DFT results

Crystal  Space group  Functional  Energy of formation [eV per atom]  lab value
Mn2BiAs  P-6m2  r2SCAN  -0.19  -
EuPd3Si2  P6/mmm  PBE  -0.74  -
Cs2Sn2Se5  C2  r²SCAN+rVV10  -0.87  -
rubidium dichloroiodide  R-3m  r²SCAN+rVV10  -1.31  RbICl2 (Pnma): formation enthalpy = -491.3 kJ/mol, or -1.273 eV/atom (powder, reaction calorimetry with aqueous silver nitrate)